DFT results

## AuInSe<sub>2</sub> in P3m1
optB88-vdW results
computed band gap: 0.00 eV

## MoSeTe in P-6m2, +1% biaxial strain in the (0001) plane
HSE06@PBE results
computed band gap: 0.98 eV

## AlB4N5 in Fmm2
PBE+D3(BJ) results
computed band gap: 2.65 eV

## GaAl<sub>2</sub>N<sub>3</sub> in C222
PBE0@PBE results
computed band gap: 5.22 eV
observed: GaAl2N3 (alloy, P63mc): band gap 4.87 eV (film, optical transmittance and reflectance)

## ilmenite-type ZnSiO3 in R-3, +0.75% uniaxial strain along [1-100]
vdW-DF results
computed band gap: 3.86 eV

## ordered InSe<sub>0.5</sub>S<sub>0.5</sub>, two-dimensional crystal
r2SCAN results
computed band gap: 2.14 eV

## Al<sub>5</sub>InN<sub>6</sub> in P31m
HSE06@PBE results
computed band gap: 4.34 eV

## Sc<sub>4</sub>In<sub>3</sub>N<sub>7</sub> in C2/m, uniaxially strained by -2% along [010]
HSE06 results
computed band gap: 2.57 eV

## Ir<sub>3</sub>Rh in C2/m, [100]–[010] shear strain: +3.38%
PBEsol results
computed band gap: 0.00 eV

## NaLiS2 in P3m1, +1.5% biaxial strain in the (0001) plane, other dimensions held
GW (G0W0@PBE) results
computed band gap: 2.80 eV

## wurtzite gallium(III) phosphide, under an applied pressure of 1.5 GPa
HSE06 results
computed band gap: 2.20 eV
observed: GaP (P63mc): band gap 2.19 eV (nanostructure, film, 10 K, photoluminescence excitation)

## Mn<sub>6</sub>ZnGeC<sub>2</sub> in P4/mmm, uniaxial [001] strain of +1.5%, laterally clamped
PBE results
computed band gap: 0.00 eV

## Cs<sub>2</sub>InCuO<sub>2</sub> in C2/m, in the Cs<sub>2</sub>AgCuO<sub>2</sub> lattice
r2SCAN results
computed band gap: 0.00 eV

## K2NaGaAs2 in Ibam, -1% biaxial strain in the (001) plane
PBE0@PBE results
computed band gap: 2.34 eV

## Mg2TiO4 in P-3m1
PBE0 results
computed band gap: 6.82 eV

## Ni<sub>3</sub>Zn<sub>3</sub>Ge<sub>2</sub> in Pm, +1.5% (001) biaxial strain
r2SCAN results
computed band gap: 0.00 eV